Calculated properties

compound & space group & lab value & functional & volume [Å³/atom] \\
\hline
BaAg2SnS4 & I222 & volume = 24.78 Å³/atom (diffraction) & OFR2 & 24.5 \\